{"formula": "RbCoF3", "sg": "Pm-3m", "xc": "HSE", "formation energy [eV/atom]": -2.69}
{"formula": "sodium indium telluride NaInTe2", "sg": "I4/mcm", "xc": "DFT-LDA", "formation energy [eV/atom]": -0.56}
{"formula": "cadmium indium sulfide", "sg": "Fd-3m", "xc": "PBE0", "static dielectric constant": 12.4, "measured": "static permittivity 17"}
{"formula": "BaSi2O5", "sg": "Pnma", "xc": "HSE", "lattice constant a [Å]": 13.564, "lattice constant b [Å]": 7.717, "lattice constant c [Å]": 4.666, "measured": "a = 13.512, b = 7.69, c = 4.634 Å (diffraction, on the paper's own axes)"}